Simulation summary

1. monoclinic In₃Sc₂YN₆ in Cm, #8, neutral point defect V_In (site 2 of 3), 24-atom supercell: HSE06+D3(BJ) calculated largest energy gap near the Fermi level 1.575 eV, calculated energy gap between occupied and unoccupied states 0.000 eV, maximum atom-resolved spin moment 0.449 μ_B
2. cubic Ti₂PbSrO₆ in Fm3̄m, #225: PBEsol θ_D from elastic constants 576.8 K
3. trigonal AlIn₂P₃ in P3m1, #156: PET-OMat-S (machine-learned potential) formation energy from the elements -0.34 eV atom⁻¹
4. beta-indium monoselenide in P6₃/mmc, #194, two-dimensional crystal, 1L: revPBE+D3 E_vac − E_CBM 4.19 eV; vs observed: InSe (layered, R3m): electron affinity 4.45 eV (few layers)
5. rhombohedral Ta₃Al₃N₈ in R3̄m, #166, point defect C_N (next to 3 Al and 1 Ta), 1 in every 16 substituted: PBE length of lattice vector a 6.028 Å, c 14.88 Å, average nearest-neighbor distance at the 4-coordinate dopant site 2.112 Å, relative change in volume per atom 0.919 %
6. orthorhombic Ga₂PSb in Pmn2₁, #31, (100)-oriented surface, 4.1 Å thin film: PBEsol E_vac − E_CBM 3.81 eV
7. trigonal zirconium ditelluride in P3̄m1, #164, two-dimensional crystal, 2L: PW91 DOS within ~0.2 eV of E_F 0.312 states/eV per atom
8. TiSnSe4 in P2/m, sheet, 1 layer: LDA (remark: doubtful: it includes the strain energy of another functional's geometry) cleavage energy E_cl 0.24 J/m^2
9. trigonal PtSTe in P3m1, #156: PBEsol DOS within ~0.4 eV of E_F 0.280 states/eV per atom
10. monoclinic Al₂In₃P₃As₂ in Cm, #8, point defect Si_P (site 1 of 3), doped with 11.1% silicon: PBEsol calculated largest energy gap near the Fermi level 0.896 eV, calculated energy gap between occupied and unoccupied states 0.000 eV
11. rhombohedral Zr₂CN in R3̄m, #166, (101̄0)-oriented surface, 5.7 Å thin film: PBE work function 3.32 eV
12. trigonal CaSbAsO₆ in P312, #149, neutral point defect V_O, 27-atom supercell, referenced to the pure elements: PBEsol formation energy 3.55 eV
13. monoclinic AuAgK₄SbAs in Cm, #8: PBEsol mass per unit volume 4.416 g/cc, nearest-neighbor distance averaged over all atoms 2.981 Å, length of lattice vector a 7.879 Å, unit cell dimension b 10.19 Å, c 6.163 Å, conventional unit-cell parameter β 90.51 deg
14. pyrochlore La2Ti2O7 in Fd-3m, Sr substituting for La, 1 in 8: PBE (remark: doubtful: the moment doesn't fit the electron count, so bands are partly filled on this k-mesh) total spin moment m_s of the cell 0.568 μ_B, maximum atom-resolved spin moment 0.050 μ_B
15. MnSe in R-3m, neutral H interstitial, 28-atom cell, Se-rich: PBEsol formation energy 1.21 eV
16. Ag4BrCl3 in P-43m: PBE calculated band-gap energy 1.21 eV
17. lautite (CuAsS), neutral point defect Cu_S, 24-atom supercell: PBEsol average outward movement of the atoms coordinating the defect site 0.140 Å, max. displacement of host atoms 0.317 Å
18. C49 titanium disilicide in Cmcm, #63: LDA atomic volume 13.6 Å3/atom; vs observed: TiSi2 (Fddd): volume 14.14 Å³/atom (diffraction)
19. cubic PbCoIrCr in F4̄3m, #216: PBE DOS within ~0.2 eV of E_F 0.706 states/eV per atom, average Fermi velocity 2.119 10⁵ m/s, spin polarization near the Fermi level 88.27 %, maximum atom-resolved spin moment 2.705 μ_B
20. hexagonal tungsten trioxide in P6/mmm, #191, (112̄0)-oriented surface, 8.6 Å thin film: BLYP valence band maximum below the vacuum level 6.61 eV
21. monoclinic MoWS₃Se in Cm, #8, two-dimensional crystal, 2L: PBE+D3(BJ) (remark: doubtful) conduction-band effective mass 0.80 mₑ
22. monoclinic Ca₂Ge₂Se₃Te₃ in Cm, #8, (010)-oriented surface, 7.2 Å thin film: PET-OMAD-S (machine-learned potential) E_surf 0.29 J/m^2
23. fluorite-type cobalt disilicide in Fm3̄m, #225, (111)-oriented surface, 12.3 Å thin film: optB86b-vdW work function 5.15 eV; vs observed: CoSi2 (Fm-3m): work function 4.4 eV
24. Ni2GeSi in P21/m: LDA (VWN) DOS within ~0.2 eV of E_F 0.280 states/eV per atom
25. tetragonal InAlSc₈N₁₀ in P4/m, #83: PBEsol formation energy from the elements -1.73 eV atom⁻¹
26. monoclinic NbLaBa₂O₆ in C2/m, #12, (010)-oriented surface, 12.3 Å thin film: PW91 calculated minimum direct energy gap 2.451 eV
27. In2AlSb3 in P3m1, Cd substituting for Al, 1 in 4: PBE length of lattice vector a 4.599 Å, c 11.34 Å, average nearest-neighbor distance at the 4-coordinate dopant site 2.837 Å, relative change in volume per atom 0.674 %
28. TiCd in P4/nmm: WC DOS within ~0.2 eV of E_F 0.610 states/eV per atom, average Fermi velocity 3.577 10⁵ m/s
29. trigonal Cd₂HgS₂Se in P3m1, #156, (112̄0)-oriented surface, 6.3 Å thin film: PBEsol calculated band-gap energy 1.35 eV
30. trigonal AlScN₂ in P3m1, #156, (112̄0)-oriented surface, 5.0 Å thin film: LDA E_vac − E_CBM 2.83 eV
31. spinel copper cobalt sulfide: LDA atomic volume 14.2 Å3/atom; vs observed: volume 15.14 Å³/atom (diffraction)
32. TaWS4 in P-6m2: PBE+D3(BJ) formation energy from the elements -1.04 eV atom⁻¹